Simulation summary

SnBiTe₃ [P2₁/m] by r2SCAN+rVV10 -> atomic volume 33 Å3/atom
Sc₂NiPd [P4/mmm], 4/4 SL by PBEsol -> atomic volume 16 Å3/atom
ScTaIr₂Sb₂ [Pmn2₁] by PET-MAD-S 1.6 (machine-learned potential) -> atomic volume 20 Å3/atom
TiS [P6̄m2] by GFN1-xTB (tight binding) -> atomic volume 16 Å3/atom [experiment: TiS (R-3m): volume = 14.86 Å³/atom (diffraction)]
TaPd3 [Pmmn] by SOGGA -> atomic volume 15 Å3/atom [experiment: TaPd3 (I4/mmm): volume = 15.01 Å³/atom (diffraction)]
Fe₂PtPdGe₂ [P4mm] by PBEsol -> atomic volume 14 Å3/atom
MgNbCo₂ [Fm3̄m] by HSE06 (remark: doubtful) -> atomic volume 15 Å3/atom
BaSrCu₂Si₄ [C2/m], 2/2 SL by r2SCAN -> atomic volume 20 Å3/atom
ZrTiTaVN₂ [Pma2], 2/2 SL by r2SCAN -> atomic volume 13 Å3/atom
Nb₂Co [I4/mcm] by r2SCAN -> atomic volume 15 Å3/atom
BeMg₂SSe₂ [Imm2] by PBEsol -> atomic volume 22 Å3/atom
AlGaN₂ [P3m1], 1/1 SL by vdW-DF-cx -> atomic volume 11 Å3/atom